formula, space group, system, theory, remark, result, experiment
K2Tl3InBr6, C2, +0.5% biaxial strain in the (001) plane, B3PW91, -, calculated direct band gap 3.759 eV, -
chalcopyrite cadmium germanium arsenide, -, -3% uniaxial strain along [110], B1WC, -, calculated direct band gap 0.547 eV, unstrained CdGeAs2 (I-42d): band gap 0.57 eV
LiVTe2, P63/mmc, "+2% biaxial strain in the (0001) plane, other dimensions held", B1WC, -, calculated direct band gap 1.078 eV; energy relative to the unstrained structure 6.885 meV atom⁻¹; avg. in-plane stress (+ = tension) 2.840 GPa, -
NaZrPO5, C2/c, -, RS-DDH, -, calculated direct band gap 7.243 eV, -
Sr2Lu2Cu2Se3S3, Cm, -, DFT (LDA), -, calculated direct band gap 1.218 eV, -
Fr2MgH4, I4/mmm, -, WC, -, calculated direct band gap 2.766 eV, -
VRuAs, F-43m, -, DFT (LDA), doubtful: the gap is so narrow that the bands may be crossed or inverted, calculated direct band gap 1.127 eV, -
indium monosulfide, Pnnm, -, DD-r2SCANH, doubtful: the result may owe much to the strain of another method's geometry, calculated direct band gap 2.808 eV, "smallest direct gap 2.58 eV (orthorhombic, single crystal, 10 K, optical absorption)"
titanium dioxide, Pmn21, on the lattice of HfO2, WC, -, calculated direct band gap 2.045 eV, "unstrained TiO2 (anatase, I41/amd): smallest direct gap 3.5 eV"
LuGaB2O6, R-3, -, HSEsol, -, calculated direct band gap 6.909 eV, -
Al2PAs, P-4m2, "+2.4% uniaxial strain along [001], other dimensions held", GLLB-SC, -, calculated direct band gap 2.537 eV, -
palladium selenite, P21/m, -1.6% biaxial strain in the (001) plane, AK13, -, calculated direct band gap 1.617 eV, -
mercury(II) cyanamide, P21/c, -1.5% biaxial strain in the (010) plane, hybrid DFT (HSE06), -, calculated direct band gap 3.316 eV, -
antifluorite magnesium silicide, -, +3% biaxial strain in the (110) plane, hybrid DFT (HSE06), -, calculated direct band gap 2.058 eV, "unstrained Mg2Si (antifluorite, Fm-3m): smallest direct gap 2.27 eV (E0 transition at k = 0, tentative assignment, electroreflectance)"
K2AsBr5, C2, -, HSEsol, -, calculated direct band gap 2.863 eV, -
NaLi2F3, I4/mmm, -, evGW@r2SCAN, -, calculated direct band gap 11.84 eV, -